Computed values

PW91 gives Cd2SeTe in P3m1 (-1.5% biaxial strain in the (11-20) plane, other dimensions held) a computed E_gap of 0.30 eV.
PBEsol+D3(BJ) predicts that rutile MgF2 in P42/mnm (at 5 GPa) has a computed E_gap of 7.28 eV. When MgF2 (P42/mnm) at ambient pressure is measured, the band gap is 12.2 eV.
PBEsol predicts that CaCO3 (calcium carbonate) in Pnma has a computed E_gap of 4.75 eV.
PBEsol predicts that YCd in Pm-3m has a computed E_gap of 0.00 eV.
MS2 gives NiSc in Pm-3m a computed E_gap of 0.00 eV.
AM05 predicts that AlGa3N4 in P3m1 (-1.5% uniaxial strain parallel to [11-20]) has a computed E_gap of 2.30 eV. Experimentally, Al0.25Ga0.75N (alloy) has an optical gap of 4.2 eV (film, nanostructure, 10 K, approximate absorption edge, waveguide layer in GaN quantum dot heterostructure, photoluminescence excitation).
HSE06@PBE gives LiLaW2Se8 in I-4 a computed E_gap of 1.17 eV.
LDA predicts that Sr2TiSnO6 in P4/mmm has a computed E_gap of 2.56 eV.
rSCAN gives TiNbAlC in P-3m1 a computed E_gap of 0.00 eV.
LDA gives tausonite (strontium titanate) ((111) in-plane biaxial strain of +1.5%, no out-of-plane cell relaxation) a computed E_gap of 1.69 eV. In the lab, unstrained SrTiO3 (Pm-3m) shows a band gap of 3.2 eV (298 K).
PBE0@PBE predicts that marcasite-type RuTe2 in Pnnm has a computed E_gap of 1.64 eV. When RuTe2 (Pa-3) is measured, the band gap is 0.39 eV (single crystal, optical absorption).
r2SCAN+D3(BJ) gives ZnAl2GeO6 in P-6m2 (under 3 GPa) a computed E_gap of 0.00 eV.
HSE06@PBE gives GaAlSb2 in P3m1 a computed E_gap of 1.03 eV.
HSE06 predicts that Mg3HgO4 in P2/m has a computed E_gap of 1.38 eV.
HSE06 gives Sr2TiRuO6 in I4/m a computed E_gap of 0.00 eV.
RPBE gives CsRbHfF6 in P3m1 (+3% uniaxial strain along [11-20]) a computed E_gap of 7.34 eV.
PBEsol predicts that CuTiN2 in P6_3/mmc (fixed CuMoN2 cell) has a computed E_gap of 0.00 eV.
PBEsol gives ScGaAl2N4 in P-42m (under 5 GPa) a computed E_gap of 3.10 eV.
HSE06@PBE gives CdMg2O3 in Cm a computed E_gap of 2.75 eV.
rev-vdW-DF2 predicts that AlB3N4 in Imm2 (under 4 GPa) has a computed E_gap of 2.19 eV.
LDA gives Hg3As2 (mercury(II) arsenide) in Pn-3m a computed E_gap of 0.00 eV.
PBE+D3 gives KSrLaTeO6 in F-43m a computed E_gap of 2.20 eV.
HSE06 gives Al2AsSb in Pmn21 (-3% uniaxial strain along [010]) a computed E_gap of 1.54 eV.
r2SCAN gives Ni3Cu3Sn2 in R3m (under 1.5 GPa) a computed E_gap of 0.00 eV.